| crystal | space group | system | observed | method | remark | result |
|---|---|---|---|---|---|---|
| fcc platinum | - | palladium on a lattice site, 1 of 27 replaced | - | PBEsol | - | energy of substitution -0.10 eV |
| orthorhombic tridymite (silicon(IV) oxide) | C2221, No. 20 | (110) facet, 13.2 Å thick | SiO2 (amorphous): mean surface energy 0.259 J/m² (296 K, surface in air, HF solution calorimetry) | BLYP | doubtful: it includes the strain energy of another functional's geometry | specific surface energy 1.73 J/m² |
| AuSn4 | C2/c, No. 15 | arsenic substituting for tin, 1 of 24 replaced | - | LDA | doubtful: it includes the strain energy of another functional's geometry | energy of substitution 0.35 eV |
| W2MoGe6 | C222 | - | - | PBE0 | - | calculated bandgap 0.00 eV |
| MoW2Te6 | - | sheet | - | Stillinger-Weber (force field) | doubtful: the cell and its end members may not have kept one structure | mixing energy relative to isostructural MoTe2 and WTe2 sheets 0.001 meV/atom |
| YFe3 | R-3m, No. 166 | - | ordered moment 1.77 μB (polycrystal, for Fe, 2 K, mean over Fe sites) | LAK | - | density of states N(E) averaged over approximately E_F ± 0.4 eV 0.639 states/eV per atom; spin polarisation of the electronic states near the Fermi level -56.27 %; largest local magnetic moment (spin contribution) 2.694 μ_B |
| ScNbSi2 | Pmn21, No. 31 | (100) facet, 7.4 Å thick | - | MS2 | - | E_vac − E_F 3.83 eV |
| Pb3C2Ge | P3m1, No. 156 | (11-20) facet, 6.0 Å thick | - | PBEsol | - | E_vac − E_F 3.63 eV |
| NiO | R-3m | Fe substituting for Ni, 1 in 14 | - | PBEsol | doubtful: it includes the strain energy of another functional's geometry | energy of substitution -0.29 eV |
| MgSnPbBr6 | P312, No. 149 | - | - | PET-MAD-S 1.6+D3(BJ) (machine-learned potential) | - | polycrystalline transverse sound velocity 1.609 km/s; Debye temperature from elastic constants 170.0 K |
| HfTi2N3 | P-3m1, No. 164 | (10-10) facet, 10.7 Å thick | - | PBE | - | density of states N(E) averaged over approximately E_F ± 0.2 eV 0.460 states/eV per atom |
| AuCuSnBi | P3m1 | (11-20) surface, 4.4 Å film | - | PBE | - | E_vac − E_F 4.30 eV |